According to PET-OMat-S (machine-learned potential), GaNi₅Zn₄ (space group P4/m) has an E_f of -0.28 eV/atom.
According to LDA, WNb3Se4Te4 (space group P3m1) (remark: doubtful: it includes the strain energy of another functional's geometry) has an E_f of -0.51 eV/atom.
According to MACE-MPA-0 (machine-learned potential), O₂SrZn (space group P4/mmm) has an E_f of -1.90 eV/atom.
According to PET-OMat-S (machine-learned potential), Al₂N₃Y (space group C2/c) has an E_f of -1.21 eV/atom.
According to r²SCAN, Ba₂CaO₆W (space group I4/m) (remark: doubtful: it includes the strain energy of another functional's geometry) has an E_f of -3.05 eV/atom.
According to MACE-MPA-0+D3(BJ) (machine-learned potential), AgClH₂O (space group Cmcm) has an E_f of -0.90 eV/atom.
At the PET-OMat-S (machine-learned potential) level, As₆GaIn₅ (space group Pm) shows an E_f of -0.24 eV/atom.
At the rSCAN level, MnP-type PtGe (space group Pnma) (remark: doubtful: it includes the strain energy of another functional's geometry) shows an E_f of -0.46 eV/atom. Measurements on it find a formation enthalpy of -90.79 kJ/mol (direct synthesis calorimetry).